Computed values

[DFT-r2SCAN] CrFeRhGe (F-43m): cell volume per atom = 13.1 Å³ per atom
[r2SCAN+U] VCrF₄ (C2/m): cell volume per atom = 12.7 Å³ per atom
[r2SCAN+D4] YSb3Se6 (R3m): cell volume per atom = 27.6 Å³ per atom
[r2SCAN+rVV10] AgF2 (Immm): cell volume per atom = 13.6 Å³ per atom; vs observed: AgF2 (Pbca): volume = 13.80 Å³/atom (diffraction)
[DFT-r2SCAN] OsRbOF₄ (P4/m): cell volume per atom = 17.3 Å³ per atom
[DFT-PBE] GeAs₂O₄F₂ (C2/c): cell volume per atom = 19.7 Å³ per atom
[DFT-PBE] In₂IrBa (Cmcm): cell volume per atom = 26.7 Å³ per atom; vs observed: volume = 25.71 Å³/atom (diffraction)
[DFT-r2SCAN] In₂ZnEu₂Li (P6̄m2): cell volume per atom = 26.2 Å³ per atom
[DFT-r2SCAN] magnesium orthostannate (Pnma): cell volume per atom = 11.7 Å³ per atom
[r2SCAN+rVV10] TlKSe₂ (I4̄m2): cell volume per atom = 29.9 Å³ per atom
[r2SCAN+rVV10] BiGdI₆ (R3): cell volume per atom = 43.0 Å³ per atom
[r2SCAN+D4] phosphorus trifluoride (Pnma): cell volume per atom = 17.1 Å³ per atom
[r2SCAN+rVV10] CdPbO₃ (R3̄): cell volume per atom = 13.8 Å³ per atom
[DFT-r2SCAN] Os₂RaO₆ (Amm2): cell volume per atom = 14.0 Å³ per atom
[DFT-r2SCAN] Ru₃CoY₂Si₄ (P4̄m2): cell volume per atom = 16.1 Å³ per atom
[DFT-r2SCAN] Pb₂CdNa (P4/mmm): cell volume per atom = 26.9 Å³ per atom